* Sn3SiO8 (space group P2): mBJ (remark: doubtful) directionally averaged hole effective mass (harmonic mean) 2.908 m_0
* tetragonal ordered Mg0.8Zn0.2Se (space group I4/m, #87): PBEsol+U (remark: doubtful) directionally averaged hole effective mass (harmonic mean) 0.320 m_0
* Ruddlesden-Popper Sr2MoO4, at 3 GPa: GGA-PBEsol unit cell dimension a 3.856 Å, lattice constant c 12.75 Å, D_calc 5.872 g/cm³, average nearest-neighbor distance 2.105 Å, shortest O–neighbor distance in the first coordination shell 1.928 Å, first-shell O bond distance (max.) 2.091 Å; vs experiment: Sr2MoO4 (K2NiF4 type, tetragonal, I4/mmm) at ambient pressure: a = 3.917, c = 12.859 Å (powder X-ray diffraction)
* cubic SbRb3: HSE06@PBE calculated electronic band gap 1.08 eV; vs experiment: band gap 1.0 eV (cubic, Li3Bi type, p-type)
* CePtGa3 (space group I-4m2): PW91 (remark: doubtful) density of states within about 0.2 eV of the Fermi energy 1.286 states/eV per atom, spin polarisation near the Fermi level 59.57 %
* trigonal SnP (space group P-3m1, #164): DFT-LDA density of states within about 0.2 eV of the Fermi energy 0.220 states/eV per atom, average band velocity magnitude at E_F 4.970 10⁵ m/s
* tetragonal Mg2TiO4: PBE0 calculated direct band gap 5.991 eV
* Ga3Al4As7 (space group R3m), R3m order with 29% unlike pairs: r2SCAN+rVV10 directionally averaged hole effective mass (harmonic mean) 0.194 m_0
* monoclinic ordered Ge1.5Si1.5N4 (space group Pm, #6): GGA-PBEsol m_e* 0.38 m_0
* hexagonal Hf5ZrN6 (space group P-62m, #189), +2.25% uniaxial strain along [0001]: CHGNet 0.3.0 (machine-learned potential) energy relative to the unstrained structure 4.313 meV per atom, tension-positive uniaxial stress 5.291 GPa
* Y2CrMnO6 (space group P-6m2), +2.4% biaxial strain in the (10-10) plane: GGA-PBE magnetization M 0.70 Bohr magnetons per atom
* Fe2Co2PtNi3 (space group P4mm): GGA-PBE unit cell dimension a 3.629 Å, lattice constant c 7.173 Å, D_calc 10.56 g/cm³, average nearest-neighbor distance 2.506 Å
* monoclinic Co3Ni2Si10 (space group C2/m, #12), -4.5% biaxial strain in the (001) plane: GGA-PBEsol cell volume per atom 12.0 Å³/atom
* orthorhombic SiC (space group Pmma, #51), at 8 GPa: GGA-PBE calculated electronic band gap 0.00 eV; vs experiment: SiC (phase not stated) at ambient pressure: band gap 3.0 eV (indirect)
* tetragonal BiInO2Te (space group I4mm, #107): SevenNet-0 (machine-learned potential) lowest zone-center optical phonon frequency (negative if imaginary) -40.40 cm^-1
* monoclinic PdNi7Ge7Si (space group Pm, #6): MS2 (remark: doubtful: it includes the strain energy of another functional's geometry) formation energy per atom -0.36 eV per atom
* monoclinic HfPtTe4 (space group P2/m, #10): SCAN density of states within about 0.2 eV of the Fermi energy 0.300 states/eV per atom
* monoclinic LiPSe2 (space group Cc, #9): r2SCAN+D3(BJ) bulk modulus 26 GPa
* GeSi2O6 (space group C2), +1.5% biaxial strain in the (001) plane: PET-OMat-S (machine-learned potential) cell volume per atom 14.0 Å³/atom
* tetragonal Ti3NbCo8 (space group P-4m2, #115), -1% uniaxial strain along [110]: GGA-PBEsol unit cell dimension a 4.628 Å, lattice constant c 6.589 Å, D_calc 8.331 g/cm³, average nearest-neighbor distance 2.436 Å, shortest Ti–neighbor distance in the first coordination shell 2.694 Å, first-shell Ti bond distance (max.) 2.859 Å
* Hg2Mn2N (space group Cmmm): PET-OMat-S (machine-learned potential) formation energy per atom 0.57 eV per atom
* Ca3ZrSn2O9 (space group Cmmm): r²SCAN cell volume per atom 13.4 Å³/atom
* tetragonal SmSbTe (space group P4/nmm, #129), on the lattice of LaSbTe: WC magnetization M 1.81 Bohr magnetons per atom
* trigonal Zr2TiO6 (space group P-3m1, #164): GGA-PBE formation energy per atom -3.15 eV per atom
* rhombohedral ordered Cd0.2Hg0.8S (space group R3m, #160): PET-OMAD-S (machine-learned potential) second-order elastic constant C44 12.00 GPa
* trigonal ordered HfS1.5Te0.5 (space group P3m1, #156), on the lattice of Mo2S3Te: GGA-PBE calculated electronic band gap 0.00 eV
* BiSbSeTe2, sheet: optB88-vdW (remark: doubtful) ionization potential 5.52 eV
* trigonal ordered Ga0.75Al0.25N (space group P3m1, #156): GGA-PBEsol calculated direct band gap 2.283 eV; vs experiment: Ga0.75Al0.25N (alloy, P63mc): band gap 3.95 eV (film, 106 nm, 300 K, spectroscopic ellipsometry)
* orthorhombic Sn2GeSiO8 (space group Imm2, #44), -3.6% biaxial strain in the (001) plane: SevenNet-l3i5+D3(BJ) (machine-learned potential) cell volume per atom 10.1 Å³/atom
* tetragonal CrTaC2 (space group P4/mmm, #123): PET-OMat-S (machine-learned potential) formation energy per atom -0.18 eV per atom
* Pb4SSe3 (space group Pmm2), started as Pmm2: r2SCAN+rVV10 formation energy per atom -0.68 eV per atom
* trigonal ZrSnS3Se (space group P3m1, #156), -0.75% uniaxial strain along [1-100]: PBE+D3(BJ) (remark: doubtful) m_e* 0.43 m_0